Computed values

Calculations on Ba₂PtO₃ (Immm, No. 71) with r²SCAN yield a shear modulus of 49.5 GPa, a Young's modulus (Y) of 128 GPa, a Poisson's ratio σ of 0.29, a D_calc of 8.12 g/cm³, an incompressibility K of 98.0 GPa and an A_U of 0.87.

Calculations on RhCu₅Al₆ (Cmmm, No. 65) with r²SCAN yield a shear modulus of 62.8 GPa, a Young's modulus (Y) of 165 GPa, a Poisson's ratio σ of 0.32, a D_calc of 6.23 g/cm³, an incompressibility K of 149 GPa and an A_U of 3.3.

Calculations on RhPt₆Sn (P4/mmm, No. 123) with r²SCAN yield a shear modulus of 58.8 GPa, a Young's modulus (Y) of 163 GPa, a Poisson's ratio σ of 0.38, a D_calc of 18.4 g/cm³, an incompressibility K of 234 GPa and an A_U of 0.30.

With r²SCAN, we obtain for Sc₂MgGaC (P4/mmm, No. 123) a shear modulus of 70.1 GPa, a Young's modulus (Y) of 169 GPa, a Poisson's ratio σ of 0.20, a D_calc of 3.75 g/cm³, an incompressibility K of 94.6 GPa and an A_U of 0.08.

Calculations on thorium nitride chloride (P4/nmm, No. 129) with r²SCAN yield a shear modulus of 44.8 GPa, a Young's modulus (Y) of 115 GPa, a Poisson's ratio σ of 0.28, a D_calc of 7.98 g/cm³, an incompressibility K of 85.3 GPa and an A_U of 1.2.

Calculations on Ba₅SrAg₆ (Cmmm, No. 65) with r²SCAN yield a shear modulus of 12.4 GPa, a Young's modulus (Y) of 32.2 GPa, a Poisson's ratio σ of 0.30, a D_calc of 5.92 g/cm³, an incompressibility K of 26.3 GPa and an A_U of 0.01.

Experiment gives GdVO4 (I41/amd) a density of 5.47 g/cm³ (single crystal) and a bulk modulus of 114.6 GPa (powder, ultrasonic measurements). Calculations on GdVO4 (P4/nbm) with r²SCAN yield a shear modulus of 63.0 GPa, a Young's modulus (Y) of 166 GPa, a Poisson's ratio σ of 0.31, a D_calc of 6.24 g/cm³, an incompressibility K of 147 GPa and an A_U of 0.12.

Calculations on Mg2VO2(BO3) (Pbam) with r²SCAN+U yield a shear modulus of 95.1 GPa, a Young's modulus (Y) of 241 GPa, a Poisson's ratio σ of 0.27, a D_calc of 3.70 g/cm³, an incompressibility K of 170 GPa and an A_U of 0.86.

Calculations on La2Rh4ZnGa3 (P-4m2) with r²SCAN yield a shear modulus of 30.5 GPa, a Young's modulus (Y) of 84.6 GPa, a Poisson's ratio σ of 0.39, a D_calc of 8.54 g/cm³, an incompressibility K of 124 GPa and an A_U of 0.31.

With r²SCAN, we obtain for Ti₂Ni₂IrCuAl₂ (P4̄m2, No. 115) a shear modulus of 51.0 GPa, a Young's modulus (Y) of 140 GPa, a Poisson's ratio σ of 0.37, a D_calc of 8.20 g/cm³, an incompressibility K of 185 GPa and an A_U of 6.7.

With r²SCAN, we obtain for Ti₂MnAg (P4/mmm, No. 123) a shear modulus of 46.7 GPa, a Young's modulus (Y) of 126 GPa, a Poisson's ratio σ of 0.35, a D_calc of 7.09 g/cm³, an incompressibility K of 138 GPa and an A_U of 2.0.

With r²SCAN, we obtain for Zr₃CuZn₂ (P4/mmm, No. 123) a shear modulus of 33.2 GPa, a Young's modulus (Y) of 91.0 GPa, a Poisson's ratio σ of 0.37, a D_calc of 7.20 g/cm³, an incompressibility K of 115 GPa and an A_U of 1.6.

Calculations on C26H28N6 (P-1) with r²SCAN+rVV10 yield a shear modulus of 4.1 GPa, a Young's modulus (Y) of 11.1 GPa, a Poisson's ratio σ of 0.34, a D_calc of 1.27 g/cm³, an incompressibility K of 11.5 GPa and an A_U of 13.

Calculations on CrZn₂Ga (P4/mmm, No. 123) with r²SCAN yield a shear modulus of 66.8 GPa, a Young's modulus (Y) of 163 GPa, a Poisson's ratio σ of 0.22, a D_calc of 7.32 g/cm³, an incompressibility K of 96.7 GPa and an A_U of 0.09.

Calculations on Mg₃Rh₄Ge (P4/mmm, No. 123) with r²SCAN yield a shear modulus of 82.9 GPa, a Young's modulus (Y) of 210 GPa, a Poisson's ratio σ of 0.27, a D_calc of 8.12 g/cm³, an incompressibility K of 152 GPa and an A_U of 0.02.

Calculations on BaGaGeH (P3m1, No. 156) with r²SCAN yield a shear modulus of 39.5 GPa, a Young's modulus (Y) of 93.5 GPa, a Poisson's ratio σ of 0.18, a D_calc of 5.48 g/cm³, an incompressibility K of 47.9 GPa and an A_U of 0.95.

In the lab, Rb2O2 (Immm) shows a density of 3.65 g/cm³ (273 K). With r²SCAN, we obtain for dirubidium peroxide (Immm, No. 71) a shear modulus of 11.0 GPa, a Young's modulus (Y) of 29.3 GPa, a Poisson's ratio σ of 0.34, a D_calc of 3.81 g/cm³, an incompressibility K of 29.5 GPa and an A_U of 0.63.

With r²SCAN, we obtain for Y₂CO (C2/c, No. 15) a shear modulus of 105 GPa, a Young's modulus (Y) of 251 GPa, a Poisson's ratio σ of 0.20, a D_calc of 5.59 g/cm³, an incompressibility K of 139 GPa and an A_U of 0.02.

Calculations on Sr₄Hf₃TiO₁₂ (P1̄, No. 2) with r²SCAN yield a shear modulus of 93.9 GPa, a Young's modulus (Y) of 238 GPa, a Poisson's ratio σ of 0.27, a D_calc of 7.07 g/cm³, an incompressibility K of 170 GPa and an A_U of 0.04.

With r²SCAN, we obtain for Y₂Ru₃Cu (R3̄m, No. 166) a shear modulus of 32.6 GPa, a Young's modulus (Y) of 91.0 GPa, a Poisson's ratio σ of 0.40, a D_calc of 8.70 g/cm³, an incompressibility K of 146 GPa and an A_U of 2.4.

With r²SCAN, we obtain for SrBiO3 (P21/c) a shear modulus of 55.6 GPa, a Young's modulus (Y) of 145 GPa, a Poisson's ratio σ of 0.30, a D_calc of 7.39 g/cm³, an incompressibility K of 121 GPa and an A_U of 0.20.

Calculations on LaAuSb2 (I4/mmm) with r²SCAN+rVV10 yield a shear modulus of 36.3 GPa, a Young's modulus (Y) of 93.7 GPa, a Poisson's ratio σ of 0.29, a D_calc of 9.23 g/cm³, an incompressibility K of 73.9 GPa and an A_U of 0.19.

With r²SCAN, we obtain for ErNi₃Al₉ (R32, No. 155) a shear modulus of 86.8 GPa, a Young's modulus (Y) of 208 GPa, a Poisson's ratio σ of 0.20, a D_calc of 4.75 g/cm³, an incompressibility K of 115 GPa and an A_U of 0.02.

With r²SCAN, we obtain for ZrIr2 (I41/amd) a shear modulus of 120 GPa, a Young's modulus (Y) of 311 GPa, a Poisson's ratio σ of 0.29, a D_calc of 16.3 g/cm³, an incompressibility K of 250 GPa and an A_U of 0.17.

Calculations on Zn₂Ga₄Al₅ (P1̄, No. 2) with r²SCAN yield a shear modulus of 17.8 GPa, a Young's modulus (Y) of 49.2 GPa, a Poisson's ratio σ of 0.38, a D_calc of 4.91 g/cm³, an incompressibility K of 67.9 GPa and an A_U of 1.5.

When CdZn(SeCN)4 (I-4) is measured, the density is 3.338 g/cm³ (tetragonal, single crystal, X-ray density). Calculations on zinc cadmium selenocyanate (I4̄, No. 82) with r²SCAN yield a shear modulus of 4.2 GPa, a Young's modulus (Y) of 11.1 GPa, a Poisson's ratio σ of 0.31, a D_calc of 3.21 g/cm³, an incompressibility K of 7.5 GPa and an A_U of 2.6.

With r²SCAN, we obtain for Zr₃InC₂ MAX phase a shear modulus of 104 GPa, a Young's modulus (Y) of 253 GPa, a Poisson's ratio σ of 0.21, a D_calc of 6.86 g/cm³, an incompressibility K of 146 GPa and an A_U of 0.10.

Calculations on TiIrGe (P-6m2) with r²SCAN yield a shear modulus of 82.2 GPa, a Young's modulus (Y) of 218 GPa, a Poisson's ratio σ of 0.32, a D_calc of 11.5 g/cm³, an incompressibility K of 202 GPa and an A_U of 0.85.

Calculations on CsUTiTe₅ (Pmma, No. 51) with r²SCAN+rVV10 yield a shear modulus of 16.0 GPa, a Young's modulus (Y) of 39.8 GPa, a Poisson's ratio σ of 0.24, a D_calc of 6.52 g/cm³, an incompressibility K of 24.0 GPa and an A_U of 1.2.

With r²SCAN, we obtain for CaMgPtIn (Amm2) a shear modulus of 30.4 GPa, a Young's modulus (Y) of 78.7 GPa, a Poisson's ratio σ of 0.29, a D_calc of 6.92 g/cm³, an incompressibility K of 63.3 GPa and an A_U of 0.78.

Calculations on Zn₂GeAs₃ (Cc, No. 9) with r²SCAN yield a shear modulus of 23.4 GPa, a Young's modulus (Y) of 62.8 GPa, a Poisson's ratio σ of 0.34, a D_calc of 5.31 g/cm³, an incompressibility K of 67.4 GPa and an A_U of 1.2.

Calculations on MnSc₃Se₆ (R3, No. 146) with r²SCAN yield a shear modulus of 11.5 GPa, a Young's modulus (Y) of 32.7 GPa, a Poisson's ratio σ of 0.42, a D_calc of 4.68 g/cm³, an incompressibility K of 67.0 GPa and an A_U of 13.